compound	symmetry	case	experiment	method	remark	theoretical electronic band gap [eV]
SrMgO2	P3121	-	-	DFT (r2SCAN)	-	3.9
La2PTe	R-3m	-	-	DFT-PBEsol	-	0.0
BaCaAuSb	F-43m	-	-	HSE12s	-	0.8
Ta2TiC3	P4/nmm	-	-	hybrid DFT (HSE06)	-	0.0
SrNi2P2	I4/mmm	-	SrNi2P2 (Immm): band gap 0 eV (a metal, no gap)	HISS	-	0.0
CdZn2Ga	P4/mmm	-	-	HISS	-	0.0
Sn2NbS3Se3	P3m1	under 2 GPa pressure	-	PBEsol+DMFT	-	0.0
HfCu5Al4	P4/mmm	-	-	HISS	-	0.0
SnSb4Te7	P-3m1	-	-	DFT (LDA)	doubtful: the gap is so narrow that the bands may be crossed or inverted	0.1
Ba2NF	R-3m	-	-	DD-RSH-CAM	-	2.6
Co4Hf3Ga	Im-3m	-	-	DFT (r2SCAN)	-	0.0
Ti3AlC	Pm-3m	+2.4% biaxial strain in the (001) plane	-	TPSS	-	0.0
SrCaO2	I41/amd	-3% [110] uniaxial strain	-	hybrid DFT (HSE06)	-	5.0
RhAsS	P213	-	RhAsS (phase not stated): band gap 1.2 eV	DD-RSH-CAM	-	1.8
Na2CdCl4	Cmmm	-	-	DFT (r2SCAN)	-	4.6
Ti2Hf3WC3	P3m1	-	-	HSE12s+SOC	-	0.0
Cd4ZnS4Se	R3m	-	-	hybrid DFT (HSE06)	-	2.1
Pb2Cd2S3Se	R-3m	-	-	hybrid DFT (HSE06)	-	1.2
Sr4SbPBr2	I-4m2	-	-	hybrid DFT (HSE06)	-	1.9
CsGeSe3	P-1	-	-	hybrid DFT (HSE06)	-	2.3
MoCdInF6	P312	-	-	hybrid DFT (HSE06)	-	3.1
SrScAgSe3	Cmcm	-	-	GW (G0W0 from HSE06)	-	2.3
TaAuZn4	P6/mmm	-	-	rMS-RPBEl	-	0.0
CaTi2Pt2	I4/mmm	-	-	DFT (r2SCAN)	-	0.0
Pt4Si3Ge	R3m	-	-	hybrid DFT (HSE06)	-	0.0
B7P2Bi3Sb2	R3m	at 2.5 GPa	-	hybrid DFT (HSE06)	-	0.7
ZrAu	P4/nmm	-	-	DFT-PBEsol	-	0.0
Mg4SeTe3	I-42m	(001) plane strained biaxially by +1.6%	-	DD-RSH-CAM+SOC	-	3.4
NaAlS2	R3m	-	-	M06-SX	-	3.6
VTaNbIr	F-43m	-	-	DFT-PBEsol	-	0.0
Ag2Cu2BiSb	P-4m2	-	-	HISS	-	0.0
Pd4GeSi	P4mm	-	-	hybrid DFT (HSE06)	-	0.0